Calculated properties

MACE-MPA-0 (machine-learned potential) predicts that TlNO2 [P3121] has a VRH shear modulus G of 3.59 GPa, a VRH-averaged elastic modulus E of 10.21 GPa, an elastic modulus C11 of 26.92 GPa, an elastic modulus C12 of 17.53 GPa, an elastic modulus C13 of 17.78 GPa and an elastic modulus C33 of 39.06 GPa.
LDA gives tungsten replacing titanium (site 1 of 3) in Ti5C3Si2 MAX phase (1 in every 20 substituted) (remark: doubtful: it includes the strain energy of another functional's geometry) a substitution energy of 1.0 eV.
r²SCAN gives Pd8In (110) [I4/mmm] (11.8 Å thick layer) a mean density of states in a window of roughly ±0.2 eV centred on EF of 1.177 states/eV per atom.
r²SCAN gives Hf2VC3 (10-10) [P-3m1] (10.9 Å thick layer) a mean nearest-neighbour distance of 2.023 Å, an extent of the slab's atomic coordinates along the surface normal of 10.10 Å and a shortest interatomic contact of 1.619 Å.
r2SCAN+SOC gives the (110) surface of Sn5As4P [I4/mmm] (11.3 Å film) an electron work function of 4.6 eV.
PBEsol+DMFT gives a slab model of the (110) surface of LiCaCoH6 (approximately 9 Å thick, with Br on the outermost H sites) a maximum long-time d-shell magnetic moment in the paramagnetic phase of 0.700 μB and a largest instantaneous d-electron local moment of 1.294 μB.
GGA-PBEsol gives indium replacing gallium (site 2 of 2) in Ti4AuGa3 [P4/mmm] (1 in every 12 substituted) a mean density of states in a window of roughly ±0.4 eV centred on EF of 0.798 states/eV per atom.
LDA predicts that Ni4MnFe3 [I4/mmm] (remark: doubtful: the cell and its end members may not have kept one structure) has an enthalpy of mixing ΔH_mix from the P4/mmm end members NiFe and NiMn of -17.62 meV atom⁻¹.
OFR2 gives a neutral cadmium vacancy (site 1 of 6) in Cd3ZnS4 [P3m1] (48-site supercell) (remark: doubtful: the moment doesn't fit the electron count, so bands are partly filled on this k-mesh) a total magnetization of the cell of 0.728 μB and a maximum local spin moment of 0.102 μB.
DD-r2SCANH predicts that 3R beta-CuCNS has a computed maximum bandgap in the neighbourhood of the Fermi energy of 3.930 eV and a computed E_gap (HOMO-LUMO) of 3.930 eV. When CuCNS (R3m) is measured, the band gap is 3.6 eV (beta, hexagonal (rhombohedral), powder, UV-visible absorption).
r²SCAN gives Ba2ScPd4Sn3 [P-4m2] a lattice parameter a of 4.664 Å and a c of 11.21 Å.
HISS predicts that tin replacing germanium in BaNi2Ge [P6_3/mmc] (1 in every 8 substituted) has a mean density of states in a window of roughly ±0.4 eV centred on EF of 0.490 states/eV per atom.
r2SCAN+SOC predicts that MgTiRh4Zn2 [P4/mmm] has a mean density of states in a window of roughly ±0.4 eV centred on EF of 0.395 states/eV per atom.
LDA gives Zn2Al7 [P-31m] (remark: doubtful) a mean density of states in a window of roughly ±0.4 eV centred on EF of 0.330 states/eV per atom.
r2SCAN+D3(BJ) predicts that ZrTiPdIn [P4mm] has a mean density of states in a window of roughly ±0.4 eV centred on EF of 0.959 states/eV per atom.
MACE-MPA-0 (machine-learned potential) gives a neutral hydrogen interstitial defect in Cd4SSeTe2 [P-4m2] (32-atom simulation cell, with respect to the elemental phases) a formation energy of 0.7 eV.
HSE gives Cd2HgSSe2 [Cmc2_1] a computed smallest valence-to-conduction band gap at the same k-point of 1.155 eV.
LDA gives phosphorus replacing carbon (site 1 of 4) in Ge7Si5C4 [P1] (1 in every 8 substituted) a mean density of states in a window of roughly ±0.4 eV centred on EF of 0.167 states/eV per atom.
LDA gives lead replacing indium (site 1 of 3) in Cu4In3AlSe8 [P1] (1 in every 6 substituted) (remark: doubtful: it includes the strain energy of another functional's geometry) a substitution energy of 1.1 eV.
HSE12 predicts that Pt3GeBi5 [P31m] (remark: doubtful) has a mean density of states in a window of roughly ±0.2 eV centred on EF of 0.411 states/eV per atom.
r2SCAN+SOC gives a neutral zinc-on-tellurium antisite (next to 3 Cd and 1 Zn) in Cd4Zn4S5Te3 [P3m1] (48-atom simulation cell, with respect to the elemental phases) (remark: doubtful: it includes the strain energy of another functional's geometry) a formation energy of 2.2 eV.
GAM predicts that ZrPd2Si2 (010) [Cmc2_1] (16.8 Å thick layer) (remark: doubtful: it includes the strain energy of another functional's geometry) has a surface energy σ of 1.7 J/m².
MACE-MPA-0 (machine-learned potential) gives selenium replacing phosphorus in B4N3P [Amm2] (1 in every 8 substituted) a substitution energy of 0.7 eV.
GGA-PBEsol gives aluminum replacing silicon in Mg3Si2 [P4/mbm] (1 in every 16 substituted) a mean density of states in a window of roughly ±0.4 eV centred on EF of 0.283 states/eV per atom.